Relaxed structures from a DFT study of interstitial Ni in Y3Al5O12 (Ia-3d)

They can include metastable forms and reference structures, such as a clean host or a free molecule. Learned potentials proposed many of the starting structures, and made any amorphous part.

A periodic cell (Al20NiO48Y12, charge +1, net moment 1 μB), relaxed in HSE06 with forces of up to 0.17 eV/Å left:
81
Lattice="6.0052 6.0052 -6.0052 6.0052 6.0052 6.0052 6.0052 -6.0052 -6.0052" pbc="T T T"
O 11.584 0.272 -10.191
Ni 10.915 1.92 -9.645
Al 10.454 -0.265 -8.896
O 13.221 2.412 -8.703
O 9.36 1.07 -8.342
Al 12.038 3.026 -7.52
O 8.412 3.378 -7.235
O 7.783 -0.416 -6.565
O 11.43 1.799 -6.408
O 12.62 4.224 -6.377
O 6.619 -4.155 -6.287
Al 9.104 -1.473 -6.053
Y 9.004 1.504 -6.007
Al 9.012 4.508 -6.01
Y 15.012 4.495 -5.995
Al 12.003 6 -5.999
O 6.629 1.816 -5.674
O 10.251 -0.325 -5.408
O 7.802 5.648 -5.415
O 13.786 6.352 -5.396
O 8.59 -2.605 -4.8
O 14.38 2.607 -4.802
O 9.615 3.367 -4.809
Y 6.447 -2.56 -4.634
Al 6.002 3.002 -4.516
Y 12.001 3.001 -4.509
O 6.392 -0.434 -4.22
O 12.37 0.623 -4.215
O 11.627 5.39 -4.22
O 8.665 1.234 -3.61
O 15.295 4.701 -3.626
O 9.369 7.214 -3.606
O 4.796 2.388 -3.378
O 7.218 3.597 -3.382
O 13.196 8.401 -3.34
Y 10.511 0.008 -3.003
Y 4.492 0.055 -3.008
Al 7.527 0.078 -2.962
Al 9.013 3.009 -3.015
Y 7.513 5.97 -3.012
Al 10.499 6 -3.01
Y 13.481 5.979 -3.01
Al 9.067 8.995 -2.98
O 4.81 -2.373 -2.692
O 10.787 2.389 -2.634
O 13.193 3.581 -2.626
O 8.618 -1.204 -2.421
O 2.629 1.221 -2.377
O 9.368 4.787 -2.404
O 6.364 0.623 -1.77
O 11.637 6.627 -1.809
O 5.669 5.319 -1.732
Y 6.035 2.984 -1.491
Al 11.977 2.989 -1.493
Y 11.988 9.018 -1.497
O 8.4 2.636 -1.221
O 3.63 3.378 -1.249
O 9.596 8.641 -1.214
O 4.218 -0.369 -0.623
O 10.213 0.379 -0.593
O 7.796 6.362 -0.623
O 11.386 4.263 -0.392
Y 3.038 1.487 -0.01
Al 8.969 1.488 -0.014
Y 9.004 4.505 -0.01
Al 6.028 6.009 0.014
Al 11.988 6.09 -0.044
Al 8.992 7.501 -0.009
Al 12.004 11.994 -0.002
O 11.387 10.183 0.326
O 5.39 1.792 0.379
O 6.628 4.206 0.393
O 10.215 6.384 0.597
O 9.461 2.628 1.243
Al 5.995 3.004 1.511
O 8.622 4.841 2.402
O 4.809 3.626 2.664
Al 8.861 3.11 3.005
Al 7.487 6.043 3.009
Al 8.97 8.968 2.993
O 6.367 5.439 4.226

A periodic cell (Al20NiO48Y12), relaxed in HSE06 with forces of up to 0.10 eV/Å left:
81
Lattice="6.0052 6.0052 -6.0052 6.0052 6.0052 6.0052 6.0052 -6.0052 -6.0052" pbc="T T T"
O 11.662 0.6 -10.211
Al 9 -3 -8.967
Al 10.525 -0.027 -9.034
O 13.232 2.383 -8.634
O 9.392 1.211 -8.488
Al 12.058 3.017 -7.496
O 8.394 3.351 -7.214
O 7.816 -0.336 -6.641
O 6.628 -4.216 -6.351
O 11.507 1.779 -6.365
Y 9.293 1.488 -6.275
O 12.63 4.213 -6.345
Al 6.007 -5.991 -5.992
Al 8.993 -1.483 -5.965
Al 8.992 4.468 -5.964
Y 15.013 4.501 -5.991
Al 11.992 5.991 -5.976
O 6.277 1.811 -5.677
O 10.239 -0.364 -5.364
O 7.79 5.622 -5.381
O 13.802 6.373 -5.392
O 8.405 -2.635 -4.767
O 14.418 2.628 -4.772
O 9.663 3.32 -4.786
Y 5.995 -3.021 -4.482
Ni 7.606 1.542 -4.506
Y 12.032 2.995 -4.471
Al 5.898 3.104 -4.453
O 12.388 0.596 -4.186
O 11.65 5.385 -4.205
O 6.326 -0.729 -4.146
O 15.383 4.78 -3.602
O 9.375 7.206 -3.601
O 13.22 8.401 -3.359
O 4.755 2.423 -3.307
O 7.155 3.717 -3.31
O 8.728 1.184 -3.171
Y 4.495 -0.005 -2.973
Y 10.53 -0.039 -2.969
Y 7.507 6.006 -2.971
Al 10.511 5.997 -3.004
Y 13.506 5.997 -3.002
Al 9.013 8.979 -2.984
Al 7.475 -0.108 -2.898
Al 9.066 3.035 -2.923
O 4.782 -2.436 -2.582
O 10.843 2.438 -2.606
O 13.243 3.617 -2.619
O 2.631 1.211 -2.365
O 9.384 4.795 -2.387
O 8.65 -1.287 -2.348
O 5.608 5.429 -1.755
O 11.644 6.576 -1.799
O 6.329 0.561 -1.737
Y 6.001 2.999 -1.469
Al 12.047 3.009 -1.475
Y 12.001 9.017 -1.497
O 8.384 2.698 -1.151
O 3.594 3.379 -1.169
O 9.621 8.612 -1.19
O 4.194 -0.39 -0.564
O 10.22 0.384 -0.592
O 7.808 6.355 -0.583
O 11.421 4.208 -0.35
Y 3.001 1.494 0.024
Al 9.001 1.51 0.005
Y 9 4.503 0.041
Al 6.046 5.979 0.036
Al 11.983 5.968 -0.003
Al 9.023 7.491 0.031
O 5.391 1.78 0.392
O 6.601 4.21 0.398
O 11.366 10.274 0.369
O 10.194 6.322 0.649
O 9.62 2.641 1.224
Al 5.997 2.989 1.518
O 8.635 4.789 2.425
O 4.793 3.595 2.655
Al 8.997 3.017 2.984
Al 7.512 6.006 3.035
O 6.378 5.395 4.239

A periodic cell (Al20NiO48Y12, charge +4, net moment 2 μB), relaxed in HSE06 with forces of up to 0.11 eV/Å left:
81
Lattice="6.0052 6.0052 -6.0052 6.0052 6.0052 6.0052 6.0052 -6.0052 -6.0052" pbc="T T T"
O 11.569 0.742 -10.111
Al 10.892 -0.857 -9.702
O 13.299 2.383 -8.633
O 10.864 3.206 -8.633
Ni 11.081 1.297 -8.358
O 9.198 1.372 -8.246
O 11.54 -0.468 -8.023
Al 12.222 3.148 -7.488
O 8.449 3.32 -7.272
O 7.78 -0.381 -6.584
O 11.448 1.759 -6.56
O 6.618 -4.204 -6.381
O 12.649 4.28 -6.315
Y 14.92 4.516 -6.052
Al 9.039 -1.498 -6.049
Al 9.063 4.502 -6.017
Y 8.912 1.459 -5.861
O 6.62 1.809 -5.677
O 10.246 -0.33 -5.449
O 7.804 5.638 -5.434
O 13.798 6.416 -5.417
O 5.411 4.375 -5.277
O 8.434 -2.628 -4.814
O 14.368 2.622 -4.82
O 9.624 3.353 -4.803
Y 6.114 -2.913 -4.577
Al 6.115 2.923 -4.474
Y 12.011 3.02 -4.466
O 6.329 -0.62 -4.19
O 12.369 0.609 -4.212
O 11.667 5.397 -4.225
O 15.249 4.773 -3.67
O 8.61 1.214 -3.599
O 9.43 7.226 -3.619
O 4.812 2.491 -3.373
O 13.171 8.458 -3.399
O 7.233 3.655 -3.331
Y 4.49 0.16 -3.065
Al 7.489 -0.006 -2.998
Y 10.488 -0.006 -2.997
Al 9.046 3.006 -2.98
Al 14.933 2.994 -3
Y 7.678 6.01 -3.012
Al 10.564 6.014 -3.014
Y 13.505 5.995 -3.02
O 10.799 2.367 -2.647
O 13.186 3.616 -2.647
O 8.607 -1.22 -2.392
O 2.613 1.238 -2.407
O 9.433 4.798 -2.406
O 6.355 0.628 -1.804
O 11.673 6.63 -1.8
Y 11.975 8.955 -1.562
Y 6.078 2.893 -1.474
Al 11.989 3.003 -1.516
O 3.627 3.376 -1.256
O 8.438 2.634 -1.225
O 9.669 8.679 -1.2
O 4.244 -0.389 -0.669
O 10.261 0.334 -0.576
O 7.787 6.359 -0.636
O 11.397 4.219 -0.385
Al 6.003 0.042 0.019
Y 3.043 1.518 -0.024
Al 9.038 1.505 -0.001
Y 9.052 4.509 -0.039
Al 12 5.987 -0.034
Al 9.011 7.516 -0.022
Al 6.054 5.98 0.082
O 6.583 4.222 0.299
O 5.375 1.792 0.364
O 10.236 6.399 0.586
O 9.589 2.663 1.21
Al 5.96 3.036 1.468
O 8.705 4.837 2.412
O 4.782 3.654 2.619
Al 8.898 3.078 2.878
Al 3.052 3.018 2.971
Al 7.509 6.01 2.999
O 6.392 5.334 4.213
Al 6.083 6.061 5.875

A periodic cell (Al20NiO48Y12, charge +3, net moment 1 μB), relaxed in DD-RSH-CAM with forces of up to 0.11 eV/Å left:
81
Lattice="6.0052 6.0052 -6.0052 6.0052 6.0052 6.0052 6.0052 -6.0052 -6.0052" pbc="T T T"
O 11.637 0.643 -10.261
Al 10.906 -0.893 -9.748
O 13.217 2.367 -8.632
Ni 11.141 1.262 -8.405
O 9.227 1.358 -8.362
Al 12.141 3.171 -7.484
O 8.462 3.3 -7.239
O 7.8 -0.36 -6.596
O 11.484 1.784 -6.501
O 6.621 -4.174 -6.393
O 12.636 4.287 -6.313
Y 14.899 4.508 -6.057
Al 9.039 -1.488 -6.05
Al 9.051 4.492 -6.03
Y 8.932 1.476 -5.843
O 6.619 1.785 -5.681
O 10.257 -0.328 -5.481
O 7.822 5.64 -5.447
O 13.791 6.422 -5.414
O 5.411 4.296 -5.293
O 8.442 -2.614 -4.805
O 14.375 2.613 -4.817
O 9.631 3.361 -4.801
Y 6.099 -2.89 -4.564
Al 6.107 2.873 -4.468
Y 11.992 3.014 -4.488
O 6.356 -0.573 -4.215
O 12.358 0.607 -4.169
O 11.653 5.434 -4.219
O 15.255 4.769 -3.692
O 8.648 1.19 -3.591
O 9.402 7.23 -3.599
O 4.81 2.483 -3.362
O 7.285 3.545 -3.371
O 13.176 8.498 -3.381
Y 7.655 5.942 -3.063
Al 7.494 0.002 -2.997
Y 10.49 -0.015 -2.962
Y 4.498 0.083 -3.024
Al 9.052 2.992 -2.973
Al 14.942 2.981 -3.008
Al 10.545 6.03 -3.006
Y 13.491 5.972 -3.021
O 13.186 3.607 -2.664
O 4.845 -2.567 -2.646
O 10.803 2.392 -2.637
O 8.588 -1.234 -2.403
O 2.631 1.23 -2.41
O 9.428 4.797 -2.418
O 5.628 5.324 -2.131
O 6.362 0.619 -1.805
O 11.669 6.627 -1.804
Y 6.05 2.976 -1.482
Al 11.998 3.021 -1.518
Y 12.002 8.984 -1.539
O 8.452 2.646 -1.205
O 3.584 3.371 -1.249
O 9.624 8.669 -1.203
O 4.237 -0.372 -0.628
O 10.229 0.332 -0.576
O 7.783 6.349 -0.605
O 11.416 4.233 -0.386
Al 12.072 0.104 -0.066
Al 6.004 0.061 0.016
Y 3.042 1.52 -0.021
Al 9.029 1.511 0.015
Y 9.045 4.512 -0.029
Al 12.003 6.002 -0.039
Al 9.004 7.509 -0.016
Al 6.072 6.015 0.131
O 6.573 4.243 0.335
O 5.391 1.818 0.361
O 10.23 6.393 0.576
O 9.582 2.667 1.226
Al 5.965 3.046 1.482
O 8.662 4.853 2.418
O 4.781 3.64 2.642
Al 8.919 3.123 2.915
Al 3.028 3.001 2.987
Al 7.502 6.025 3.033
O 6.378 5.383 4.25

A periodic cell (Al20NiO48Y12, charge +2, net moment 2 μB), relaxed in DD-RSH-CAM with forces of up to 0.16 eV/Å left:
81
Lattice="6.0052 6.0052 -6.0052 6.0052 6.0052 6.0052 6.0052 -6.0052 -6.0052" pbc="T T T"
O 11.636 0.634 -10.249
Al 10.912 -0.906 -9.741
O 13.241 2.39 -8.648
Ni 11.026 1.215 -8.397
O 9.162 1.332 -8.305
Al 12.146 3.132 -7.49
O 8.346 3.458 -7.191
O 7.784 -0.388 -6.574
O 11.496 1.772 -6.501
O 6.613 -4.159 -6.384
O 12.632 4.276 -6.329
Y 14.893 4.507 -6.061
Al 9.041 -1.485 -6.047
Y 8.935 1.518 -6.016
Al 9.024 4.537 -5.997
O 6.614 1.781 -5.697
O 10.261 -0.324 -5.499
O 7.82 5.698 -5.403
O 13.798 6.418 -5.423
O 5.429 4.298 -5.297
O 8.453 -2.613 -4.805
O 14.367 2.596 -4.831
O 9.637 3.361 -4.822
Y 6.073 -2.902 -4.553
Al 6.117 2.865 -4.477
Y 11.997 3.025 -4.49
O 6.343 -0.587 -4.204
O 12.37 0.589 -4.183
O 11.676 5.431 -4.227
O 15.263 4.716 -3.717
O 8.642 1.199 -3.607
O 9.432 7.241 -3.587
O 4.823 2.464 -3.368
O 7.287 3.55 -3.379
O 13.159 8.497 -3.375
Y 4.493 0.042 -3.006
Al 7.499 0.009 -3.01
Y 10.487 0.009 -2.994
Al 9.051 2.989 -3.003
Al 14.94 2.968 -3.018
Y 7.658 5.98 -3.036
Al 10.574 6.023 -3.012
Y 13.575 6.018 -3.003
O 13.195 3.591 -2.665
O 4.837 -2.569 -2.619
O 10.804 2.392 -2.646
O 8.605 -1.217 -2.411
O 2.636 1.215 -2.417
O 9.433 4.801 -2.436
O 5.636 5.301 -2.113
O 6.365 0.613 -1.806
O 11.685 6.62 -1.802
Y 6.064 2.965 -1.492
Al 12 3.026 -1.523
Y 12.021 9.016 -1.533
O 3.583 3.371 -1.252
O 8.458 2.645 -1.208
O 9.629 8.675 -1.201
O 4.234 -0.35 -0.608
O 10.231 0.333 -0.561
O 7.79 6.344 -0.62
O 11.407 4.228 -0.387
Al 12.067 0.115 -0.058
Al 6.006 0.058 0.027
Y 3.046 1.538 -0.014
Al 9.036 1.515 0.023
Y 9.043 4.498 -0.002
Al 12.007 5.995 -0.041
Al 9.01 7.499 -0.024
Al 6.065 6.001 0.106
O 6.579 4.236 0.328
O 5.4 1.828 0.359
O 10.227 6.382 0.577
O 9.595 2.664 1.231
Al 5.968 3.05 1.486
O 8.662 4.814 2.433
O 4.784 3.659 2.635
Al 3.042 3.018 2.98
Al 8.91 3.043 3.011
Al 7.505 6.001 3.031
O 6.353 5.417 4.248

A periodic cell (Al20NiO48Y12, charge +1, net moment 1 μB), relaxed in DD-RSH-CAM with forces of up to 0.14 eV/Å left:
81
Lattice="6.0052 6.0052 -6.0052 6.0052 6.0052 6.0052 6.0052 -6.0052 -6.0052" pbc="T T T"
O 11.586 0.247 -10.19
Ni 10.911 1.922 -9.667
Al 10.461 -0.268 -8.901
O 13.212 2.422 -8.709
O 9.365 1.056 -8.359
Al 12.03 3.024 -7.527
O 8.43 3.38 -7.234
O 7.789 -0.41 -6.553
O 11.445 1.799 -6.408
O 12.602 4.216 -6.381
O 6.611 -4.149 -6.285
Al 9.107 -1.471 -6.058
Y 9.009 1.504 -6.014
Al 9.013 4.508 -6.007
Y 15.007 4.493 -5.994
Al 12.005 5.995 -5.995
O 6.614 1.815 -5.677
O 10.252 -0.324 -5.425
O 7.804 5.649 -5.428
O 13.785 6.348 -5.403
O 8.61 -2.601 -4.804
O 14.388 2.608 -4.805
O 9.603 3.362 -4.814
Y 6.459 -2.548 -4.628
Al 6.005 2.999 -4.516
Y 11.996 2.995 -4.511
O 6.394 -0.413 -4.215
O 12.365 0.612 -4.212
O 11.632 5.402 -4.214
O 8.67 1.233 -3.591
O 15.298 4.698 -3.612
O 9.366 7.212 -3.589
O 4.8 2.402 -3.376
O 7.216 3.587 -3.381
O 13.191 8.42 -3.333
Y 10.508 0.007 -3
Y 4.502 0.06 -3.007
Al 7.53 0.081 -2.959
Al 9.012 3.007 -3.015
Y 7.511 5.964 -3.008
Al 10.5 5.999 -3.012
Y 13.485 5.974 -3.007
Al 9.07 8.994 -2.977
O 4.81 -2.368 -2.691
O 10.787 2.402 -2.631
O 13.189 3.563 -2.631
O 8.618 -1.202 -2.433
O 2.634 1.221 -2.393
O 9.368 4.788 -2.422
O 6.368 0.609 -1.768
O 11.637 6.616 -1.811
O 5.669 5.323 -1.735
Y 6.035 2.979 -1.491
Al 11.978 2.991 -1.49
Y 11.986 9.017 -1.495
O 8.414 2.636 -1.218
O 3.618 3.373 -1.245
O 9.575 8.64 -1.213
O 4.217 -0.367 -0.606
O 10.207 0.377 -0.566
O 7.798 6.355 -0.606
O 11.398 4.267 -0.394
Y 3.039 1.49 -0.009
Al 8.96 1.488 -0.007
Y 9.004 4.507 -0.018
Al 6.029 6.004 0.012
Al 11.987 6.094 -0.048
Al 8.987 7.501 -0.007
Al 12.004 11.991 0
O 11.398 10.18 0.327
O 5.409 1.789 0.381
O 6.615 4.2 0.393
O 10.213 6.386 0.578
O 9.427 2.634 1.246
Al 5.996 3.002 1.512
O 8.624 4.852 2.414
O 4.811 3.608 2.666
Al 8.851 3.128 3.002
Al 7.486 6.048 3.009
Al 8.97 8.969 2.991
O 6.364 5.458 4.223

A periodic cell (Al20NiO48Y12), relaxed in DD-RSH-CAM with forces of up to 0.21 eV/Å left:
81
Lattice="6.0052 6.0052 -6.0052 6.0052 6.0052 6.0052 6.0052 -6.0052 -6.0052" pbc="T T T"
Al 12.013 0.011 -11.995
O 11.66 0.584 -10.21
Al 9.004 -3.001 -8.968
Al 10.523 -0.026 -9.035
O 13.232 2.402 -8.636
O 9.385 1.206 -8.497
Al 12.06 3.016 -7.496
O 8.406 3.355 -7.21
O 7.817 -0.339 -6.635
O 11.523 1.783 -6.36
O 6.614 -4.214 -6.346
Y 9.308 1.493 -6.28
O 12.618 4.211 -6.345
Al 8.994 -1.483 -5.971
Al 8.999 4.473 -5.965
Y 15.011 4.499 -5.986
Al 11.995 5.993 -5.977
O 6.267 1.804 -5.678
O 10.24 -0.366 -5.378
O 7.795 5.624 -5.397
O 13.807 6.372 -5.402
O 8.422 -2.635 -4.77
O 14.432 2.627 -4.774
O 9.661 3.328 -4.788
Y 5.991 -3.017 -4.474
Ni 7.584 1.511 -4.517
Y 12.032 3.002 -4.475
Al 5.91 3.099 -4.449
O 12.384 0.582 -4.183
O 11.657 5.405 -4.202
O 6.317 -0.732 -4.138
O 15.379 4.785 -3.588
O 9.373 7.206 -3.585
O 13.216 8.416 -3.352
O 4.76 2.44 -3.304
O 7.152 3.723 -3.301
O 8.725 1.195 -3.197
Y 4.495 -0.011 -2.975
Y 10.528 -0.034 -2.968
Y 7.502 6.007 -2.97
Al 10.511 5.999 -3.005
Y 13.505 5.992 -2.997
Al 9.012 8.984 -2.982
Al 7.474 -0.102 -2.901
Al 9.07 3.036 -2.922
O 4.781 -2.453 -2.577
O 10.844 2.445 -2.607
O 13.241 3.594 -2.623
O 8.655 -1.273 -2.363
O 2.635 1.205 -2.379
O 9.383 4.798 -2.404
O 5.606 5.447 -1.756
O 11.642 6.567 -1.801
O 6.328 0.544 -1.738
Y 6.004 3.004 -1.47
Al 12.046 3.005 -1.475
Y 11.997 9.019 -1.494
O 3.58 3.371 -1.167
O 9.606 8.617 -1.185
O 8.405 2.696 -1.148
O 4.195 -0.381 -0.551
O 10.217 0.381 -0.576
O 7.809 6.346 -0.566
O 11.435 4.2 -0.35
Y 3.001 1.493 0.028
Al 9.004 1.511 0.011
Y 9.002 4.502 0.039
Al 6.048 5.976 0.038
Al 11.971 5.961 -0.013
Al 9.018 7.49 0.028
O 5.409 1.787 0.389
O 6.592 4.206 0.395
O 11.382 10.265 0.37
O 10.187 6.317 0.631
O 9.6 2.649 1.226
Al 5.997 2.992 1.522
O 8.638 4.79 2.439
O 4.794 3.584 2.66
Al 8.994 3.019 2.987
Al 7.51 6.005 3.036
O 6.373 5.41 4.237

A periodic cell (Al20NiO48Y12, charge +4, net moment 2 μB), relaxed in DD-RSH-CAM:
81
Lattice="6.0052 6.0052 -6.0052 6.0052 6.0052 6.0052 6.0052 -6.0052 -6.0052" pbc="T T T"
O 11.622 0.577 -10.089
Al 10.849 -0.992 -9.83
O 13.247 2.391 -8.64
Ni 11.02 1.323 -8.369
O 9.154 1.398 -8.329
Al 12.166 3.161 -7.482
O 8.454 3.321 -7.246
O 7.805 -0.37 -6.594
O 11.491 1.784 -6.499
O 6.59 -4.2 -6.342
O 12.628 4.287 -6.311
Al 9.056 -1.484 -6.055
Y 14.865 4.497 -6.087
Al 9.056 4.497 -6.025
Y 8.917 1.48 -5.842
O 6.632 1.783 -5.685
O 10.268 -0.309 -5.487
O 7.818 5.648 -5.441
O 13.788 6.419 -5.419
O 5.447 4.293 -5.336
O 8.456 -2.612 -4.817
O 14.366 2.597 -4.826
O 9.622 3.363 -4.794
Y 6.12 -2.855 -4.549
Al 6.151 2.88 -4.477
Y 11.99 3.025 -4.473
O 6.358 -0.574 -4.214
O 12.367 0.621 -4.151
O 11.663 5.414 -4.211
O 15.208 4.739 -3.728
O 8.633 1.206 -3.589
O 9.42 7.226 -3.604
O 4.834 2.533 -3.377
O 13.165 8.528 -3.406
O 7.278 3.593 -3.345
Al 7.499 0.001 -3.002
Y 10.49 -0.005 -2.96
Y 4.498 0.081 -3.042
Al 9.06 3.002 -2.972
Al 14.926 2.976 -3.01
Y 7.697 5.993 -3.041
Al 10.561 6.024 -3.005
Y 13.486 5.962 -3.018
O 4.854 -2.589 -2.636
O 10.797 2.377 -2.627
O 13.184 3.586 -2.64
O 8.601 -1.217 -2.403
O 2.646 1.234 -2.4
O 9.437 4.804 -2.407
O 5.483 5.393 -2.179
O 6.359 0.61 -1.809
O 11.679 6.627 -1.807
Y 11.994 8.965 -1.556
Y 6.112 2.858 -1.481
Al 11.991 2.998 -1.499
O 3.627 3.397 -1.268
O 8.463 2.625 -1.201
O 9.632 8.667 -1.213
O 4.239 -0.368 -0.623
O 7.774 6.345 -0.621
O 10.261 0.312 -0.511
O 11.42 4.23 -0.384
Al 5.996 0.045 0.033
Y 3.055 1.528 -0.024
Al 9.043 1.499 0.035
Y 9.061 4.507 -0.036
Al 12.011 5.998 -0.043
Al 9.008 7.505 -0.026
Al 6.089 6.043 0.183
O 6.54 4.252 0.276
O 5.393 1.806 0.368
O 10.235 6.392 0.569
O 9.599 2.66 1.236
Al 5.951 3.066 1.464
O 8.668 4.863 2.399
O 4.774 3.656 2.629
Al 8.89 3.136 2.9
Al 3.042 3.016 2.976
Al 7.518 6.031 3.031
O 6.389 5.372 4.224
Al 6.104 6.056 5.882

A periodic cell (Al20NiO48Y12, charge +4), relaxed in HSE06 with forces of up to 0.12 eV/Å left:
81
Lattice="6.0052 6.0052 -6.0052 6.0052 6.0052 6.0052 6.0052 -6.0052 -6.0052" pbc="T T T"
O 11.486 0.591 -10.062
O 13.254 2.369 -8.655
Ni 11.016 1.156 -8.37
O 9.179 1.477 -8.19
Al 12.15 3.122 -7.513
O 8.362 3.462 -7.283
O 7.794 -0.384 -6.597
O 11.403 1.722 -6.596
O 6.597 -4.221 -6.353
O 12.623 4.256 -6.336
Y 14.894 4.522 -6.058
Al 9.031 -1.507 -6.039
Al 9.066 4.537 -5.96
Y 8.957 1.439 -5.877
O 6.66 1.791 -5.685
O 13.786 6.425 -5.453
O 10.244 -0.348 -5.431
O 5.465 4.348 -5.381
O 7.809 5.663 -5.398
O 8.421 -2.633 -4.808
O 14.364 2.626 -4.812
O 9.647 3.341 -4.824
Y 6.088 -2.917 -4.558
Al 6.211 2.946 -4.517
Y 12.024 3.033 -4.464
O 6.356 -0.612 -4.207
O 12.365 0.632 -4.222
O 11.687 5.407 -4.218
O 15.198 4.799 -3.702
Al 4.889 4.886 -3.656
O 8.624 1.218 -3.595
O 9.433 7.231 -3.61
O 4.858 2.869 -3.387
O 7.305 3.659 -3.353
O 13.166 8.448 -3.397
Y 4.495 -0.067 -3.007
Al 7.496 0.002 -3.003
Y 10.496 -0.007 -2.989
Al 9.066 3.005 -2.974
Al 14.917 3.012 -3.001
Y 7.674 6.02 -3.007
Al 10.578 6.022 -3.009
Y 13.54 6.053 -3.006
O 4.83 -2.579 -2.652
O 10.803 2.369 -2.642
O 13.182 3.589 -2.63
O 2.705 1.218 -2.455
O 8.603 -1.22 -2.396
O 9.446 4.806 -2.406
O 5.554 5.456 -1.982
O 6.327 0.644 -1.838
O 11.671 6.638 -1.782
Y 11.936 8.955 -1.555
Y 6.1 2.901 -1.465
Al 11.985 2.996 -1.497
O 8.448 2.639 -1.221
O 3.606 3.372 -1.247
O 9.641 8.67 -1.202
O 4.243 -0.375 -0.63
O 10.259 0.325 -0.598
O 7.794 6.358 -0.624
O 11.396 4.222 -0.376
Al 6.004 0.044 0.027
Y 3.049 1.534 -0.026
Al 9.05 1.499 -0.006
Y 9.059 4.507 -0.036
Al 12.014 5.987 -0.025
Al 9.016 7.513 0.002
Al 6.056 5.972 0.084
O 6.589 4.218 0.306
O 5.377 1.799 0.362
O 10.25 6.413 0.63
O 9.617 2.644 1.208
Al 5.96 3.038 1.472
O 8.649 4.813 2.356
O 4.775 3.654 2.625
Al 8.906 3.072 2.865
Al 3.031 3.017 2.972
Al 7.525 6.035 2.97
O 6.429 5.352 4.197
Al 6.073 6.029 5.873

A periodic cell (Al20NiO48Y12, charge +3, net moment 3 μB), relaxed in HSE06 with forces of up to 0.23 eV/Å left:
81
Lattice="6.0052 6.0052 -6.0052 6.0052 6.0052 6.0052 6.0052 -6.0052 -6.0052" pbc="T T T"
O 11.601 0.677 -10.115
Al 10.916 -0.943 -9.693
O 13.275 2.406 -8.661
Ni 10.962 1.205 -8.376
O 9.234 1.31 -8.364
Al 12.173 3.155 -7.524
O 8.36 3.413 -7.199
O 7.791 -0.369 -6.614
O 11.48 1.733 -6.616
O 6.612 -4.18 -6.362
O 12.639 4.267 -6.325
Al 9.045 -1.479 -6.057
Y 14.912 4.513 -6.056
Al 9.021 4.529 -6.005
Y 8.905 1.511 -5.943
O 6.621 1.784 -5.69
O 10.256 -0.31 -5.479
O 7.8 5.687 -5.389
O 13.794 6.412 -5.409
O 5.434 4.333 -5.294
O 8.444 -2.6 -4.811
O 14.354 2.6 -4.828
O 9.649 3.357 -4.817
Y 6.081 -2.893 -4.56
Al 6.127 2.881 -4.475
Y 12.008 3.019 -4.481
O 6.343 -0.597 -4.211
O 12.364 0.614 -4.222
O 11.671 5.399 -4.223
O 15.257 4.72 -3.706
O 8.62 1.218 -3.631
O 9.433 7.244 -3.606
O 4.819 2.481 -3.373
O 7.267 3.605 -3.359
O 13.19 8.451 -3.369
Al 7.495 0.01 -3.011
Y 10.485 0.008 -3.006
Y 4.488 0.075 -3.026
Al 9.05 2.999 -2.989
Al 14.936 2.972 -3.012
Y 7.671 6.011 -3.004
Al 10.567 6.022 -3.012
Y 13.536 5.986 -3.019
O 13.186 3.601 -2.657
O 4.823 -2.592 -2.626
O 10.801 2.364 -2.644
O 8.612 -1.205 -2.396
O 2.624 1.226 -2.406
O 9.434 4.798 -2.413
O 5.589 5.352 -2.028
O 6.358 0.621 -1.804
O 11.679 6.635 -1.804
Y 6.069 2.93 -1.474
Al 11.99 3.009 -1.514
Y 12.018 9.007 -1.541
O 3.611 3.372 -1.255
O 8.446 2.63 -1.214
O 9.655 8.684 -1.201
O 4.229 -0.359 -0.631
O 7.792 6.348 -0.64
O 10.254 0.335 -0.545
O 11.399 4.23 -0.391
Al 12.076 0.083 -0.083
Al 5.998 0.045 0.024
Y 3.043 1.537 -0.008
Al 9.039 1.51 0.029
Y 9.05 4.499 -0.013
Al 12 5.997 -0.046
Al 9.014 7.507 -0.027
Al 6.062 5.962 0.07
O 6.604 4.215 0.329
O 5.39 1.806 0.371
O 10.231 6.39 0.591
O 9.605 2.67 1.234
Al 5.984 3.028 1.491
O 8.661 4.832 2.407
O 4.8 3.668 2.629
Al 3.057 3.029 2.973
Al 8.917 3.088 2.984
Al 7.498 6.019 3.004
O 6.361 5.397 4.226
